Calculations on MgZn2O3 [Cmc21] with r2SCAN yield a calculated band gap of 2.19 eV. Experimentally, MgZn2O3 (alloy, P63mc) has a band gap of 3.99 eV (film, optical transmission).
With r²SCAN+rVV10, we obtain for Th3AsTe3 [P21/m] a calculated band gap of 0.00 eV.
With HSE06, we obtain for CdAlSbSe [R3m] a calculated band gap of 1.26 eV.
Calculations on La2ZnO4 [Pnma] with DD-r²SCANH with spin-orbit coupling yield a calculated band gap of 5.35 eV.
With HSE06, we obtain for Ba2SrSc2O6 [I4/mmm] a calculated band gap of 4.03 eV.
Calculations on InSbSe [P21/m] with r²SCAN+rVV10 yield a calculated band gap of 1.04 eV.
With r2SCAN, we obtain for K2Cu(C2H3O2N3)2·4H2O [P21/c] a calculated band gap of 1.91 eV.
With HSE06, we obtain for CaO2 [I4/mmm] a calculated band gap of 5.01 eV.